Task: estimate the r2SCAN meta-GGA result for rhombohedral Hf2ZrNi9 (R-3m).
Answer: ρ_calc 10.68 g/cc, atomisation energy per atom 5.50 eV atom⁻¹ and D(E_F) 0.249 per eV per atom

Q: What does r2SCAN meta-GGA give for monoclinic Li2Ni3O5 (C2/m)?
A: The formation enthalpy is -1.48 eV atom⁻¹.

Q: What does r2SCAN meta-GGA give for hexagonal CaAuCd (P-62m)?
A: The K_0 is 60 GPa.

Task: estimate the r2SCAN meta-GGA result for tetragonal Sr2NbMoO6 (P4/mcc).
Answer: ρ_calc 5.90 g/cc, energy above the lowest-energy combination of other phases 5 meV per atom and atomisation energy per atom 6.18 eV atom⁻¹

Q: What does r2SCAN meta-GGA give for Na3Co2SbO6 (C2/m)?
A: The largest site-resolved magnetic moment is 2.58 μ_B and the energy by which FM order is favored over the best competing order is -249 meV per magnetic atom.
Measurements on it find an ordered moment of 1.79 μB (for Co, 1.5 K, neutron powder diffraction).

Q: What does r²SCAN+rVV10 give for rhombohedral indium selenoiodide (InSeI) (R3m)?
A: The formation enthalpy is -0.63 eV atom⁻¹.

Task: estimate the r2SCAN meta-GGA result for tetragonal Ti5VIr2 (P-4m2).
Answer: formation enthalpy -0.60 eV atom⁻¹

Q: What does r²SCAN+rVV10 give for Th3Pt2Cl2 (P-3m1)?
A: The formation enthalpy is -1.49 eV atom⁻¹.

Q: What does constrained RPA (on r²SCAN's bands without spin) give for orthorhombic MgV2O5 (Cmcm) (bands: r2scan)?
A: The Hubbard parameter U of the frontier d bands in the constrained random-phase approximation is 3.5 eV, the U/W (cRPA, frontier d bands) is 3.30 and the ratio (cost of electron transfer between two ions)/(orbital broadening by hopping) is 3.57.

Q: What does r²SCAN+U give for monoclinic Na3Co2O5 (C2)?
A: The magnetic moment per atom is 0.00 μB/atom.

Q: What does DFT (PBE) give for orthorhombic Gd2ReB6 (Pmma)?
A: The computed VBM–CBM gap is 0.00 eV.

Task: estimate the r²SCAN+rVV10 result for Cs2CaSc2S5 (R3m) (remark: the crystal is unstable).
Answer: reaction energy for loss of solid sulfur 2.51 eV per S atom

Task: estimate the DFT (PBEsol) result for cubic Mn2MoGa (Fm-3m).
Answer: formation enthalpy -0.06 eV atom⁻¹

Task: estimate the r²SCAN+U result for monoclinic Fe2(AsO4)(PO4) (C2).
Answer: computed VBM–CBM gap 3.30 eV

Q: What does r2SCAN meta-GGA give for LiPaN2 (I41/amd)?
A: The shear modulus is 67.1 GPa and the tensile modulus is 178 GPa.

Task: estimate the r2SCAN meta-GGA result for monoclinic NaSb3O8 (P2).
Answer: atomic volume 11.7 Å³/atom

Q: What does r2SCAN meta-GGA give for orthorhombic Li2DyVO4 (Cmmm)?
A: The formation enthalpy is -2.77 eV atom⁻¹.

Q: What does HSE06 hybrid DFT give for LaLuWO6 (P21)?
A: The computed lowest direct bandgap is 4.33 eV.

Task: estimate the DFT (PBE) result for monoclinic Cr(SO4)(OH) (C2/c).
Answer: largest site-resolved magnetic moment 2.33 μ_B, saturation magnetic polarisation J_s 0.00 T and energy by which FM order is favored over the best competing order -32 meV per magnetic atom

Task: estimate the r2SCAN meta-GGA result for KRuO2F (I41/a).
Answer: magnetic moment per atom 0.00 μB/atom

Q: What does r2SCAN meta-GGA give for FeRuP4 (P2/m)?
A: The ρ_calc is 5.70 g/cc, the energy above the lowest-energy combination of other phases is 22 meV per atom and the atomisation energy per atom is 4.62 eV atom⁻¹.

Task: estimate the r²SCAN+U result for Cs7Fe2F11 (I4/mmm).
Answer: ρ_calc 4.79 g/cc

Q: What does r²SCAN+U, with Eu³⁺ and U = 5 eV give for trigonal Na2Eu2ZnO5 (P3m1) (U: 5, valence: 3)?
A: The band gap calculated using r²SCAN+U with explicit 4f electrons is 2.32 eV.

Task: estimate the DFT (PBEsol) result for Y2ScPt3 (Immm).
Answer: PBEsol temperature derivative of pressure at constant volume and 300 K 3.67 MPa/K